Computed values

trigonal In2AlBi3 (space group P3m1, #156)
functional: r2SCAN meta-GGA
second-order elastic constant C$_{33}$: 73.12 GPa
second-order elastic constant C$_{44}$: 16.98 GPa
Poisson's ratio (Voigt–Reuss–Hill average): 0.286
speed of sound (longitudinal, polycrystalline): 3.081 km s⁻¹
transverse acoustic velocity v$_{T}$ in polycrystalline form: 1.686 km s⁻¹
Debye temperature (elastic): 168.9 K

anti-Ruddlesden–Popper Ca$_{4}$As$_{2}$O
functional: DFT (PBEsol)
second-order elastic constant C$_{33}$: 116.7 GPa
second-order elastic constant C$_{44}$: 38.40 GPa
Poisson's ratio (Voigt–Reuss–Hill average): 0.213
speed of sound (longitudinal, polycrystalline): 5.861 km s⁻¹
transverse acoustic velocity v$_{T}$ in polycrystalline form: 3.539 km s⁻¹
Debye temperature (elastic): 414.3 K

LaSi$_{2}$NbO$_{8}$ (space group #119)
functional: DFT (PBE)
second-order elastic constant C$_{33}$: 410.0 GPa
second-order elastic constant C$_{44}$: 46.08 GPa
Poisson's ratio (Voigt–Reuss–Hill average): 0.336
speed of sound (longitudinal, polycrystalline): 7.265 km s⁻¹
transverse acoustic velocity v$_{T}$ in polycrystalline form: 3.607 km s⁻¹
Debye temperature (elastic): 524.6 K

ordered Ga$_{0.5}$Al$_{0.5}$As (space group #156)
functional: DFT (PBEsol)
second-order elastic constant C$_{33}$: 151.7 GPa
second-order elastic constant C$_{44}$: 32.28 GPa
Poisson's ratio (Voigt–Reuss–Hill average): 0.264
Vickers hardness H$_{V}$ from an empirical formula: 6.045 GPa
speed of sound (longitudinal, polycrystalline): 5.270 km s⁻¹
transverse acoustic velocity v$_{T}$ in polycrystalline form: 2.984 km s⁻¹

ScIn$_{3}$C$_{3}$ (space group #194)
functional: DFT (PBE)
second-order elastic constant C$_{33}$: 158.8 GPa
second-order elastic constant C$_{44}$: 66.32 GPa

In2GaP3 (space group P3m1)
functional: r2SCAN meta-GGA
second-order elastic constant C$_{33}$: 149.6 GPa
second-order elastic constant C$_{44}$: 35.02 GPa
Poisson's ratio (Voigt–Reuss–Hill average): 0.275
Vickers hardness H$_{V}$ from an empirical formula: 5.966 GPa
speed of sound (longitudinal, polycrystalline): 5.288 km s⁻¹
transverse acoustic velocity v$_{T}$ in polycrystalline form: 2.948 km s⁻¹

wurtzite aluminium phosphide
functional: DFT-LDA
second-order elastic constant C$_{33}$: 177.8 GPa
second-order elastic constant C$_{44}$: 36.72 GPa

ordered CdSe$_{0.5}$Te$_{0.5}$ (space group #160)
functional: DFT (PBE)
second-order elastic constant C$_{33}$: 66.05 GPa
second-order elastic constant C$_{44}$: 12.07 GPa

PbC$_{3}$ (space group #115), constrained to the SnC$_{3}$ lattice
functional: DFT (PBE)
second-order elastic constant C$_{33}$: 462.8 GPa
second-order elastic constant C$_{44}$: 116.4 GPa
Poisson's ratio (Voigt–Reuss–Hill average): 0.305
speed of sound (longitudinal, polycrystalline): 6.202 km s⁻¹
transverse acoustic velocity v$_{T}$ in polycrystalline form: 3.283 km s⁻¹
Debye temperature (elastic): 500.4 K

silver subfluoride (Ag$_{2}$F)
functional: DFT (PBE)
second-order elastic constant C$_{33}$: 183.7 GPa
second-order elastic constant C$_{44}$: 12.38 GPa
Poisson's ratio (Voigt–Reuss–Hill average): 0.397
speed of sound (longitudinal, polycrystalline): 3.509 km s⁻¹
transverse acoustic velocity v$_{T}$ in polycrystalline form: 1.449 km s⁻¹
Debye temperature (elastic): 195.8 K

tungsten trisulphide (WS$_{3}$) (space group #191)
functional: DFT (PBE)
second-order elastic constant C$_{33}$: 198.5 GPa
second-order elastic constant C$_{44}$: 18.05 GPa
Poisson's ratio (Voigt–Reuss–Hill average): 0.272
speed of sound (longitudinal, polycrystalline): 5.501 km s⁻¹
transverse acoustic velocity v$_{T}$ in polycrystalline form: 3.080 km s⁻¹
Debye temperature (elastic): 336.1 K

PbSc$_{2}$Te$_{4}$ (space group #166)
functional: DFT-LDA
second-order elastic constant C$_{33}$: 53.50 GPa
second-order elastic constant C$_{44}$: 15.83 GPa
Poisson's ratio (Voigt–Reuss–Hill average): 0.267

trigonal elemental selenium
functional: DFT (PBEsol)
remark: doubtful: it relaxed to a cell whose proportions differ from the given one's by over 8%
second-order elastic constant C$_{33}$: 103.9 GPa
second-order elastic constant C$_{44}$: 38.51 GPa
Poisson's ratio (Voigt–Reuss–Hill average): 0.224
speed of sound (longitudinal, polycrystalline): 3.182 km s⁻¹
transverse acoustic velocity v$_{T}$ in polycrystalline form: 1.897 km s⁻¹
Debye temperature (elastic): 216.7 K
observed: C33 = 74.1 GPa, C44 = 18.3 GPa (at room temperature, on a single crystal), Poisson's ratio = 0.27, longitudinal speed of sound = 3350 m/s, or 3.35 km/s (293 K), Debye temperature = 152 K (calorimetric, limit T to 0 K); Se (amorphous): transverse speed of sound = 0.96 km/s (290 K)

WTe2 (space group R3m)
functional: optB88-vdW
second-order elastic constant C$_{33}$: 36.22 GPa
second-order elastic constant C$_{44}$: 11.02 GPa
Poisson's ratio (Voigt–Reuss–Hill average): 0.237

wurtzite ZnTe (space group P63mc)
functional: revPBE
second-order elastic constant C$_{33}$: 82.78 GPa
second-order elastic constant C$_{44}$: 17.72 GPa
Poisson's ratio (Voigt–Reuss–Hill average): 0.278
speed of sound (longitudinal, polycrystalline): 3.605 km s⁻¹
transverse acoustic velocity v$_{T}$ in polycrystalline form: 2.000 km s⁻¹
Debye temperature (elastic): 212.7 K
observed: ZnTe (F-43m): Poisson's ratio = 0.3 (isotropic average of measured elastic constants), longitudinal speed of sound = 3.8 km/s (298 K); ZnTe (zincblende, F-43m): Debye temperature = 223 K (from elastic constants, low-temperature limit)

indium sulphide (In$_{2}$S$_{3}$) (space group #167)
functional: DFT (PBE)
second-order elastic constant C$_{33}$: 103.0 GPa
second-order elastic constant C$_{44}$: 17.68 GPa

ordered Al$_{0.75}$Ga$_{0.25}$H$_{3}$ (space group #166)
functional: DFT (PBEsol)
second-order elastic constant C$_{33}$: 84.05 GPa
second-order elastic constant C$_{44}$: 27.54 GPa
Poisson's ratio (Voigt–Reuss–Hill average): 0.147
speed of sound (longitudinal, polycrystalline): 7.132 km s⁻¹
transverse acoustic velocity v$_{T}$ in polycrystalline form: 4.587 km s⁻¹
Debye temperature (elastic): 661.6 K

ordered W$_{0.5}$Mo$_{0.5}$OS (space group #187)
functional: vdW-DF2
second-order elastic constant C$_{33}$: 59.05 GPa
second-order elastic constant C$_{44}$: 3.57 GPa

LaYAl$_{2}$O$_{6}$ (space group #123)
functional: r2SCAN meta-GGA
second-order elastic constant C$_{33}$: 379.8 GPa
second-order elastic constant C$_{44}$: 164.2 GPa
Poisson's ratio (Voigt–Reuss–Hill average): 0.224
speed of sound (longitudinal, polycrystalline): 8.268 km s⁻¹
transverse acoustic velocity v$_{T}$ in polycrystalline form: 4.932 km s⁻¹
Debye temperature (elastic): 744.0 K

ordered CdS$_{0.5}$Se$_{0.5}$ (space group #156)
functional: DFT-LDA
second-order elastic constant C$_{33}$: 103.4 GPa
second-order elastic constant C$_{44}$: 12.46 GPa

PbCdS$_{2}$ (space group #166)
functional: DFT (PBEsol)
second-order elastic constant C$_{33}$: 100.8 GPa
second-order elastic constant C$_{44}$: 32.77 GPa
Poisson's ratio (Voigt–Reuss–Hill average): 0.329
speed of sound (longitudinal, polycrystalline): 3.919 km s⁻¹
transverse acoustic velocity v$_{T}$ in polycrystalline form: 1.978 km s⁻¹
Debye temperature (elastic): 233.7 K

RbBiTe$_{2}$ (space group #194)
functional: DFT (PBEsol)
second-order elastic constant C$_{33}$: 45.20 GPa
second-order elastic constant C$_{44}$: 17.22 GPa

wurtzite AlN (space group P63mc)
functional: RPBE+D3
second-order elastic constant C$_{33}$: 366.8 GPa
second-order elastic constant C$_{44}$: 111.2 GPa
observed: C33 = 395 GPa (wurtzite), C44 = 118 GPa

InAlO$_{3}$ (space group #155)
functional: DFT (PBEsol)
second-order elastic constant C$_{33}$: 293.6 GPa
second-order elastic constant C$_{44}$: 83.00 GPa
Poisson's ratio (Voigt–Reuss–Hill average): 0.305
speed of sound (longitudinal, polycrystalline): 7.346 km s⁻¹
transverse acoustic velocity v$_{T}$ in polycrystalline form: 3.892 km s⁻¹
Debye temperature (elastic): 589.7 K